- Nb2CSTe [P3m1], Sb substituting for Te, 1 in 7: r2SCAN+D3(BJ) lattice parameter a 3.328 Å, cell length c 9.138 Å, mean distance between the dopant and its 3 nearest neighbours 2.941 Å, change in average atomic volume 0.205 %
- antiperovskite Na3TeH: r²SCAN lattice parameter a 4.721 Å [expt.: a = 4.763 Å (cubic antiperovskite, 300 K, synchrotron powder XRD)]